First-principles data

As measured, unstrained TiO2 (anatase, I41/amd) has a highest zone-centre phonon of 639 cm⁻¹ (powder, Raman).
Q: What does Buckingham (force field) give for anatase (titanium dioxide) (-3% biaxial strain parallel to (110)) (remark: without LO-TO splitting)?
A: The highest zone-center phonon frequency is 856 cm⁻¹.

Task: estimate the vdW-DF-cx result for InVP2Br2 [P-6m2] (remark: without LO-TO splitting).
Answer: highest zone-center phonon frequency 433 cm⁻¹

Q: What does PET-OMat-S (machine-learned potential) give for CuAu-ordered GaAs0.5Sb0.5 [P-4m2] (+1% biaxial strain parallel to (001)) (remark: without LO-TO splitting)?
A: The highest zone-center phonon frequency is 227 cm⁻¹.

Task: estimate the PBE result for tin nitride [I-43d] (remark: without LO-TO splitting).
Answer: highest zone-center phonon frequency 649 cm⁻¹

Q: What does PBEsol give for a sheet of TaS2 (-0.75% biaxial strain in its plane) (remark: without LO-TO splitting)?
A: The highest zone-center phonon frequency is 396 cm⁻¹.

Q: What does PET-MAD-S 1.6 (machine-learned potential) give for Cs2Zn2Sb2SeS5 [Cm] (remark: without LO-TO splitting)?
A: The highest zone-center phonon frequency is 319 cm⁻¹.

Q: What does r2SCAN+rVV10 give for PtS2Se2Sn [P2/m] (remark: without LO-TO splitting)?
A: The highest zone-center phonon frequency is 312 cm⁻¹.

Task: estimate the PET-OMat-S (machine-learned potential) result for CuFI2V [P2/m] (remark: without LO-TO splitting).
Answer: highest zone-center phonon frequency 261 cm⁻¹

Task: estimate the PET-OMAD-S (machine-learned potential) result for CaS4Zn3 [P3m1] (remark: without LO-TO splitting).
Answer: highest zone-center phonon frequency 376 cm⁻¹

Q: What does PBEsol give for Cs2LiBiBr6 [P4/mmm] (remark: without LO-TO splitting)?
A: The highest zone-center phonon frequency is 204 cm⁻¹.

Task: estimate the MACE-MPA-0 (machine-learned potential) result for La4O3P2 [P-6m2] (remark: without LO-TO splitting).
Answer: highest zone-center phonon frequency 446 cm⁻¹

Task: estimate the WC result for tungsten trioxide [Pm-3m] (-1.6% strain applied along the [001] axis) (remark: without LO-TO splitting).
Answer: highest zone-center phonon frequency 670 cm⁻¹

Q: What does PET-MAD-S 1.6+D3(BJ) (machine-learned potential) give for AsBiSeTe2 [R3m] (remark: without LO-TO splitting)?
A: The highest zone-center phonon frequency is 203 cm⁻¹.

Task: estimate the LDA result for ordered Sn0.5Ge0.25Si0.25 [P3m1] (+0.75% biaxial strain parallel to (0001)) (remark: without LO-TO splitting).
Answer: highest zone-center phonon frequency 346 cm⁻¹

Task: estimate the GFN1-xTB (tight binding) result for ordered Ge0.625Si0.375 [P3m1] (uniaxially strained by -2.4% along [11-20], zero transverse strain) (remark: without LO-TO splitting).
Answer: highest zone-center phonon frequency 454 cm⁻¹

Experimentally, Te (P3121) has a highest zone-centre phonon of 141 cm⁻¹ (Raman at room temperature).
Q: What does PBE give for t-tellurium (remark: without LO-TO splitting)?
A: The highest zone-center phonon frequency is 130 cm⁻¹.

Q: What does CHGNet 0.3.0 (machine-learned potential) give for vanadium dihydride [Fm-3m] (in the unit cell of TiH2) (remark: without LO-TO splitting)?
A: The highest zone-center phonon frequency is 460 cm⁻¹.

Task: estimate the PET-OMAD-S (machine-learned potential) result for As2Ga4PSb [R3m] (remark: without LO-TO splitting).
Answer: highest zone-center phonon frequency 348 cm⁻¹

Q: What does PBEsol give for a sheet of SnS (remark: without LO-TO splitting)?
A: The highest zone-center phonon frequency is 298 cm⁻¹.

Task: estimate the PET-MAD-S 1.6 (machine-learned potential) result for Al5PAs3Sb [Cm] (remark: without LO-TO splitting).
Answer: highest zone-center phonon frequency 402 cm⁻¹

Task: estimate the PET-OMAD-S (machine-learned potential) result for CuAu-ordered AlGaN2 [P-4m2] (remark: without LO-TO splitting).
Answer: highest zone-center phonon frequency 678 cm⁻¹

Q: What does PET-OMat-S (machine-learned potential) give for orthorhombic nickel germanide [Pnma] (remark: without LO-TO splitting)?
A: The highest zone-center phonon frequency is 263 cm⁻¹.

Task: estimate the PET-OMAD-S (machine-learned potential) result for ordered InP0.75Sb0.25 [R3m] (remark: without LO-TO splitting).
Answer: highest zone-center phonon frequency 317 cm⁻¹

Measurements on SrCrO4 (P21/c) find a highest zone-centre phonon of 970 cm⁻¹ (single crystal, Raman spectroscopy).
Q: What does PBEsol give for strontium chromate [I41/amd] (remark: without LO-TO splitting)?
A: The highest zone-center phonon frequency is 931 cm⁻¹.

Q: What does PBEsol give for ordered CdS0.5Te0.5 [P3m1] (remark: without LO-TO splitting)?
A: The highest zone-center phonon frequency is 258 cm⁻¹.

Q: What does PBE give for AlGa2N3 [R3] (-1.2% biaxial strain parallel to (0001)) (remark: without LO-TO splitting)?
A: The highest zone-center phonon frequency is 696 cm⁻¹.

Task: estimate the PBEsol result for vacancy-ordered double perovskite Rb2SnBr6 [Fm-3m] (-1.5% biaxial strain in the (110) plane) (remark: without LO-TO splitting).
Answer: highest zone-center phonon frequency 214 cm⁻¹

Q: What does MACE-MPA-0 (machine-learned potential) give for Ge2Hf2OTe [P4mm] (remark: without LO-TO splitting)?
A: The highest zone-center phonon frequency is 348 cm⁻¹.

Task: estimate the PET-MAD-S 1.6+D3(BJ) (machine-learned potential) result for Br12PtRb4Ti [P-3m1] (remark: without LO-TO splitting).
Answer: highest zone-center phonon frequency 286 cm⁻¹

Task: estimate the SevenNet-l3i5 (machine-learned potential) result for BaO9Sr2Zr3 [P4/mmm] (remark: without LO-TO splitting).
Answer: highest zone-center phonon frequency 752 cm⁻¹

Q: What does WC give for ordered SrSe0.25S0.75 [Pm-3m] (remark: without LO-TO splitting)?
A: The highest zone-center phonon frequency is 201 cm⁻¹.

As measured, GeO2 (rutile, P42/mnm) has a highest zone-centre phonon of 870 cm⁻¹ (single crystal, B2g, Raman).
Task: estimate the PBEsol result for β-quartz germanium dioxide (remark: without LO-TO splitting).
Answer: highest zone-center phonon frequency 1005 cm⁻¹